Calculated properties

HSE06 hybrid DFT gives TiSnO (P3m1) (remark: doubtful: it includes the strain energy of another functional's geometry) a ΔH_f of -1.49 eV per atom.
GGA-PBEsol gives Co4 Sb4 Se3 Te1 (R3) a stiffness matrix element C33 of 207.2 GPa, a stiffness matrix element C44 of 91.65 GPa, a Γ-point frequency of the computational cell's topmost phonon branch of 289.7 cm^-1, a polycrystalline Poisson's ratio ν (Hill average) of 0.223, a longitudinal acoustic velocity (polycrystalline average) of 5.234 km/s and a transverse wave speed c_T in a polycrystalline solid of 3.126 km/s.
r²SCAN+SOC gives N1 Zr2 (P42/mnm) a density of electronic states g(E) within roughly 0.2 eV on either side of the Fermi level of 0.447 states/eV per atom.
optB86b-vdW predicts that pyrite-type PdSe2 (+1.5% biaxial strain in the (001) plane) has a V/N of 20.3 Å³ per atom. In the lab, unstrained PdSe2 (Pbca) shows a volume of 21.20 Å³/atom (diffraction).
GGA-PBEsol predicts that Cu1 Hf1 Zr1 (P4/mmm) (on the lattice of HfTiCu) has a density of electronic states g(E) within roughly 0.2 eV on either side of the Fermi level of 0.512 states/eV per atom, a Drude plasma energy ħω_p averaged over directions of 4.184 eV, an ω_p (basal plane) of 4.348 eV, a Drude plasma frequency for light polarized along c of 3.836 eV, a direction-averaged ρλ of 14.41 10⁻¹⁶ Ω m² and an in-plane ρλ product of 12.81 10⁻¹⁶ Ω m².
r2SCAN meta-GGA predicts that Hg4 Se2 Te3 Zn1 (R3m) (-3% biaxial strain in the (11-20) plane, other dimensions held) has a calculated band gap of 0.00 eV.
DFT-LDA predicts that As2 Cs1 Mg4 P1 (P4/mmm) (-2% biaxial strain in the (100) plane) has a calculated band gap of 0.94 eV.
r2SCAN meta-GGA predicts that Ba2 Br2 Mg1 S2 (I4/mmm) (+1% biaxial strain in the (100) plane) has a unit-cell edge length c of 16.88 Å, a crystallographic density D_x of 4.155 g/cm³, a mean distance to the closest neighbouring atom of 2.839 Å, a shortest Mg nearest-neighbour distance of 2.469 Å, a first-shell Mg bond distance (max.) of 2.508 Å and a perpendicular strain ε_⊥ along the (100) normal of -0.593 %.
optPBE-vdW gives MgPtPd2 (P4/mmm) a lowest Γ-point phonon frequency excluding acoustic modes (imaginary reported as negative) of 116.6 cm^-1.
rev-vdW-DF2 gives Pt1 S1 Sn1 Te3 (P3m1) (+1% uniaxial strain along [11-20]) a calculated band gap of 0.00 eV.
r2SCAN meta-GGA gives Al3 Bi1 In1 P3 (P3m1) (at 1.5 GPa) a lowest Γ-point phonon frequency excluding acoustic modes (imaginary reported as negative) of 39.01 cm^-1.
MS1 predicts that Ag3 Na1 Se4 Ti1 (P-43m) has a CBM effective mass of 1.02 m_e.
GGA-PBEsol gives Mo3 Ni2 (C2/m) (on the lattice of Fe3Ni2) a density of electronic states g(E) within roughly 0.2 eV on either side of the Fermi level of 0.401 states/eV per atom.
r2SCAN meta-GGA gives Ge1 Ru2 (Immm) a crystallographic density D_x of 10.58 g/cm³, a mean distance to the closest neighbouring atom of 2.529 Å, an a of 2.877 Å, a lattice parameter b of 4.414 Å, a unit-cell edge length c of 6.789 Å and a mean bond length between the Ge site and its 6 nearest neighbours of 2.542 Å.
r2SCAN meta-GGA predicts that Cd1 Gd1 Ge2 Pt1 (I-4m2) has a lowest Γ-point phonon frequency excluding acoustic modes (imaginary reported as negative) of 56.41 cm^-1.
DFT-LDA predicts that Al1 In2 Mg1 Sr2 (P1) has a calculated band gap of 0.00 eV.